DFT results

compound	symmetry	case	functional	remark	result	lab value
Br2 Cl4 Rb2 Se1	I4/mmm	-	PBEsol	-	average volume per atom 29.1 Å^3/atom	-
ScI3	R-3	-1.5% biaxial strain in the (0001) plane	HSE06+D3	-	lowest optical phonon frequency at Γ (imaginary shown as negative) 41.55 cm-1	-
Cl6 Ge1 Rb1 Sc1	P312	-0.75% biaxial strain in the (10-10) plane	HSE06	-	calculated Eg^dir 4.449 eV; strain energy 0.165 meV atom⁻¹; average in-plane normal stress (+ tensile, − compressive) -0.111 GPa	-
Cr2 V3 W7	Immm	-	BEEF-vdW	-	average volume per atom 14.7 Å^3/atom	-
Ag1 S4 Sr2 Y1	P2/m	on the lattice of Sr2YAgSe4	r2SCAN	-	calculated Eg^dir 2.022 eV	-
SiC2P4	Pn-3m	-	LDA	-	E_form 1.68 eV per atom	-
caesium bromide	P6₃/mmc	-	HSE06+BSE	-	Eb (lowest direct exciton) 0.751 eV; lowest dipole-allowed exciton energy 4.393 eV; index of refraction at 589 nm (excitons included) 1.777	CsBr (Pm-3m): refractive index 1.67 (infrared optical material)
Ga1 Li1 S1 Se1	I2₁2₁2₁	+1.5% biaxial strain in the (001) plane, other dimensions held	PBEsol	-	lowest optical phonon frequency at Γ (imaginary shown as negative) 84.72 cm-1; mean electronic dielectric constant ε∞ 5.499; zero-frequency electronic refractive index (directional average) 2.345	-
Ag1 Cu2 O4 Sb1	I4̄2m	-	r2SCAN	doubtful: it relaxed to a cell whose proportions differ from the given one's by over 8%; without LO-TO splitting	maximum zone-center phonon frequency (no LO-TO splitting) 608 cm-1	-
ordered Zn₀.₅Cd₀.₅O₂	P2₁/c	-	optPBE-vdW	-	E_form -0.82 eV per atom	-
tetragonal barium dioxide	I4/mmm	+1.5% uniaxial strain along [001], other dimensions held	MACE-MPA-0 (machine-learned potential)	-	strain energy 1.662 meV atom⁻¹; uniaxial tensile stress (negative in compression) 1.933 GPa	-
zirconium mononitride	P6̄2m	-	PBEsol	-	average volume per atom 12.9 Å^3/atom	ZrN (Fm-3m): volume 11.99 Å³/atom (diffraction)
TiMoS3Se	P3m1	-	rVV10	-	density of states N(E) averaged over approximately EF ± 0.2 eV 0.425 states/eV per atom; shear modulus (VRH average) 24.69 GPa; Young's modulus (Voigt–Reuss–Hill average) 63.72 GPa; C11 162.6 GPa; C12 52.54 GPa; C13 13.72 GPa	-
Ni2 Si2 Zr1	I4/mmm	-1.5% biaxial strain in the (110) plane	HSE12s	without LO-TO splitting	maximum zone-center phonon frequency (no LO-TO splitting) 505 cm-1	-
N1 O2 Ta1 Zn1	I4/mcm	-	MACE-MPA-0+D3(BJ) (machine-learned potential)	-	average volume per atom 11.5 Å^3/atom	-
Bi1 Br3 Cl3 Hg1 K1	P1	-	r2SCAN0	-	calculated Eg^dir 4.902 eV	-
Ca1 Cd2 Se4 Zn1	R3m	-	DD-r2SCANH	-	calculated Eg^dir 2.304 eV	-
CoPt8	I4/mmm	-	r2SCAN	-	average volume per atom 14.9 Å^3/atom	-
Sc2GaC	R3m	-	HSE06	-	lowest optical phonon frequency at Γ (imaginary shown as negative) 89.69 cm-1	-
Ag2 Ca1 Ga4	I4/mmm	-	BEEF-vdW	-	E_form -0.15 eV per atom	-
LaMgAsO	P4/nmm	-	r2SCAN+rVV10	-	calculated Eg^dir 1.711 eV	-
scheelite-type lutetium vanadate	I4₁/a	+3% shear strain between [100] and [001]	PBEsol	-	static relative permittivity 17.0	-
Mg1 Na2 Se4 Si1	I4̄2m	-	HSE06	-	average volume per atom 23.5 Å^3/atom	-
In1 Sb2 Sn1	Cmmm	-	mBEEF	-	average volume per atom 28.1 Å^3/atom	-
ZnSiN2	I-42d	-	WC	doubtful: it includes the strain energy of another functional's geometry	E_form -0.86 eV per atom	-
ZrVS4	P2/m	-	AM05+SOC	-	calculated VBM–CBM gap 0.00 eV	-
Bi1 Na2 O6 Ta1	Fm3̄m	-	MS1	doubtful	direction-averaged hole mass mh (harmonic mean) 1.568 m0	-
Cd1 Hg2 Se5 Zn2	I4̄m2	-2% biaxial strain in the (001) plane	PBEsol	-	average volume per atom 25.6 Å^3/atom	-
YFe2SiP	I4mm	-	PBEsol	-	C33 254.7 GPa; C44 122.0 GPa; Poisson's ratio (Voigt–Reuss–Hill average) 0.223; polycrystalline longitudinal elastic wave velocity vl 7.171 km/s; transverse elastic wave velocity in the polycrystal 4.282 km/s; Debye temperature from elastic wave velocities 587.1 K	-
As2 Li2 Mg1 Zn1	P4̄m2	1 + 1 superlattice	MS-PBEl	-	direction-averaged hole mass mh (harmonic mean) 0.214 m0	-
silver tetrachlorogallate	I4̄	-	BEEF-vdW	doubtful: it relaxed to a cell whose proportions differ from the given one's by over 8%	average electron effective mass 0.54 m0	-
fluorite cadmium(II) fluoride	Fm3̄m	-	TM	-	calculated VBM–CBM gap 2.98 eV	band gap 8.0 eV (approximate value)